Simulation summary

Formula, Symmetry, Case, Functional, Remark, Result, experiment
epsilon-Cu3Sn, Pmmn, +2.4% (001) biaxial strain, GGA-PBE, -, average DOS within approximately ±0.2 eV of the Fermi level 0.264 states/eV per atom; strain energy 5.770 meV atom⁻¹; mean in-plane stress (negative in compression) 2.628 GPa, -
Ga7AlP2As6, R3, -1.2% (0001) biaxial strain, GGA-PBEsol, -, out-of-plane strain ε⊥ for the (0001) orientation 0.704 %, -
CoPdB (cobalt palladium boride), Ima2, -, GGA-PBEsol, -, formation energy -0.08 eV atom⁻¹, -
ThGeO4, I41/amd, [100] axis strained uniaxially by -3%, GGA-PBEsol, without LO-TO splitting, ω_max(Γ) 827 cm-1, -
ZrMoCS, P-6m2, +0.5% (0001) biaxial strain, PET-MAD-S 1.6 (machine-learned potential), -, strain energy 0.630 meV atom⁻¹; mean in-plane stress (negative in compression) 1.425 GPa, -
AuCl (gold chloride), P63mc, -, r²SCAN, -, softest optical mode frequency at q = 0 (negative if unstable) -76.17 cm-1, -
ZrTaNbN3, Imm2, +2.4% biaxial strain in the (001) plane, r²SCAN, -, volume 11.4 Å³/atom, -
TlNiGaF6 (thallium nickel gallium fluoride), P-31c, -, PBE+U, -, formation energy -2.44 eV atom⁻¹, -
51R-SiC, R3m, +1.5% biaxial strain in the (0001) plane, r²SCAN, -, volume 10.6 Å³/atom, "unstrained SiC (51-layer polytype, R3m): volume 10.34 Å³/atom (diffraction)"
AlCrO3 (aluminum chromium oxide), R3c, -, GGA-PBE, -, magnetic moment per atom 0.60 μ_B/atom, -
InAlP2 (indium aluminum phosphide), P-4m2, [110] axis strained uniaxially by -0.5%, MS2, -, strain energy 0.142 meV atom⁻¹; axial stress under uniaxial loading (tensile positive) -0.358 GPa, -
SnSiC2, Pmm2, -, rev-vdW-DF2, -, lattice parameter a 2.637 Å; b lattice parameter 3.057 Å; unit-cell parameter c 7.378 Å; volumetric mass density 4.770 g/cm³; mean NN distance 1.860 Å, -